Computed values

| Compound | Space group | Case | Method | Remark | Computed VBM–CBM gap [eV] | lab value |
|---|---|---|---|---|---|---|
| Br2 Cd1 Cl2 Hg1 | No. 11 | - | HSE06@PBE | - | 3.1 | - |
| As4 Cd1 Cu3 Mg2 | No. 111 | with the lattice vectors of Cu3Mg2CdP4 | GGA-PBEsol | - | 0.0 | - |
| rutile NiF2 | - | biaxially strained by +2.4% in the (001) plane, cell otherwise fixed | GGA-PBEsol | - | 1.0 | unstrained NiF2 (P42/mnm): band gap 9.0 eV |
| SrSc2NbO6 | Pmc21 | - | r²SCAN | - | 0.0 | - |
| LaAgO2 | R-3m | - | HSE06@PBE | doubtful: the step to a band edge, which was taken from another method's bands, may not hold here | 4.3 | - |
| cotunnite (PbCl2) | Pnma | - | HSE06 | - | 4.8 | band gap 4.86 eV (orthorhombic, 5 K, from n=1 and n=2 excitons, assumed hydrogenic, exciton series) |
| hexagonal Gd2O3 | - | -1% biaxial strain parallel to (0001) | r²SCAN | - | 4.2 | unstrained Gd2O3 (bixbyite, Ia-3): band gap 5.3 eV |
| ordered NiSi0.25Ge0.75 | No. 6 | -2% biaxial strain parallel to (001) | TPSS | - | 0.0 | - |
| MnP-type WP | - | at p = 12 GPa | GGA-PBEsol | - | 0.0 | WP (Pnma) at ambient pressure: band gap 0 eV (a metal, no gap) |
| Ag1 Au2 N1 | No. 123 | biaxially strained by +1% in the (001) plane, cell otherwise fixed | HSE06+D3(BJ) | - | 0.7 | - |
| Au1 Br2 Cl1 Cs1 | No. 8 | [100], [010] shear strain component = +3.38% | HSEsol | doubtful: the step to a band edge, which was taken from another method's bands, may not hold here | 0.6 | - |
| Ge1 In2 O7 Si1 | No. 8 | [001], [010] shear strain component = +2.25% | HSE06@PBE | - | 4.3 | - |
| SbNbO4 | Pnna | - | HSE06@PBE | - | 3.9 | SbNbO4 (Pna21): band gap 3.12 eV (powder) |
| Al1 As1 Bi1 Ga1 | No. 24 | - | PBE0 | - | 1.2 | - |
| SnSiO4 | Cmmm | +1% biaxial strain in the (001) plane | GGA-PBEsol | - | 1.9 | - |
| ordered GaP0.5As0.5 | No. 46 | - | B3LYP | - | 2.3 | GaP0.5As0.5 (alloy, F-43m): band gap 2.05 eV |